DFT results

[GGA-PBE] Mo: bulk elastic modulus = 258 GPa; vs expt.: bulk modulus 272.5 GPa (300 K)
[GGA-PBEsol] Nb₂CPb (P6₃/mmc): bulk elastic modulus = 162 GPa
[GGA-PBEsol] ZrHfN2 (P4/mmm), on the lattice of ZrTiN2: bulk elastic modulus = 386 GPa
[PET-OMat-S (machine-learned potential)] IrNiSi₂ (Pmn2₁): bulk elastic modulus = 186 GPa
[GGA-PBEsol] CdZn3Se4 (P3m1): bulk elastic modulus = 61 GPa
[GGA-PBEsol] YAu₂ (P6/mmm), at a pressure of 3 GPa: bulk elastic modulus = 117 GPa
[SevenNet-0 (machine-learned potential)] MoSn₃S₇Te (R3m): bulk elastic modulus = 29 GPa
[PET-OMAD-S (machine-learned potential)] B₁₃Ge₂ (R-3m): bulk elastic modulus = 138 GPa
[r2SCAN+D3(BJ)] alpha-CsPbBr₃: bulk elastic modulus = 22 GPa; vs expt.: CsPbBr3 (Pnma): bulk modulus 15.5 GPa
[r²SCAN] Ba₃ZrPb₂O₉ (P-3m1), constrained to the Ba₃ZrTi₂O₉ lattice: bulk elastic modulus = 257 GPa
[GFN1-xTB (tight binding)] GaAs (P63/mmc): bulk elastic modulus = 65 GPa; vs expt.: GaAs (F-43m): bulk modulus 74.8 GPa
[MACE-MPA-0 (machine-learned potential)] Cu3In2GaO6 (P-3m1): bulk elastic modulus = 123 GPa
[MACE-MPA-0 (machine-learned potential)] AgTe₃ (Im-3m): bulk elastic modulus = 47 GPa
[GGA-PBEsol] Al₄P₂AsSb (Cm): bulk elastic modulus = 72 GPa
[PET-OMat-S (machine-learned potential)] NbCo6Ge4Si2 (P-6m2): bulk elastic modulus = 181 GPa
[PET-OMAD-S (machine-learned potential)] Al₃In₂N₃Sb₂ (Cm): bulk elastic modulus = 90 GPa